Crystal; Space group; Case; Method; Remark; IP [eV]; observed
(1 0 0) barium hexathiohypodiphosphate surface; No. 14; S-terminated, with S and Ba beneath, from the bulk band edges; r2SCAN+rVV10; -; 5.84; -
(1 0 0) SmEr3S6 surface; No. 11; S-terminated, with Er beneath, from the bulk band edges; HSE06; 4f levels left out; 5.66; -
(1 0 0) LaScF6 surface; No. 225; F-terminated, with LaScF4 beneath, from the bulk band edges; HSE06; -; 12.15; -
(10-10) β-copper(I) thiocyanate surface; No. 186; CuSCN-terminated, with CuSCN beneath, from the bulk band edges; HSE06; -; 5.54; CuSCN (beta-CuSCN, P63mc): ionisation energy 5.72 eV (film, synchrotron photoelectron spectroscopy)
(1 0 -1) C20H44Li2N4 surface; No. 2; terminated by H (out of C2H3), with H, H, CH, H, H, C2H2 (out of C2H3) and H beneath, from the bulk band edges; r2SCAN+rVV10; -; 3.63; -
(0 1 0) KSmP4O12 surface; No. 15; terminated by 2 O, with 2 O beneath, from the bulk band edges; r²SCAN; 4f levels left out; 7.89; -
(1 0 2) AgCuAl2Te4 surface; No. 82; Te-terminated, with AgCuAl2Te3 beneath, from the bulk band edges; HSE06; -; 5.50; -
RbYO2; R-3m; (0001) surface, ending in half a plane of Rb over O, from the bulk band edges; HSE06; The ionisation energy lies outside the usual range, so it may be wrong; 2.20; -
(2 0 -1) K2Zn2Si8O19 surface; No. 5; O-terminated, with Zn and O beneath, from the bulk band edges; HSE06; -; 8.81; -
(1 0 0) aluminum nitride surface; No. 225; AlN-terminated, with AlN beneath, from the bulk band edges; HSE06; -; 5.25; AlN (P63mc): ionisation energy 9.5 eV (air-exposed epitaxial film, unchanged after sputter and anneal, synchrotron ARUPS)
(1 1 0) Y2ZnSe4 spinel surface; -; terminated by half a layer of YSe2, with YZnSe2 beneath, from the bulk band edges; r2SCAN+rVV10; -; 5.95; -
(1 0 0) zinc silicate-III surface; No. 62; Zn2O2-terminated, with O beneath, from the bulk band edges; HSE06; -; 7.94; -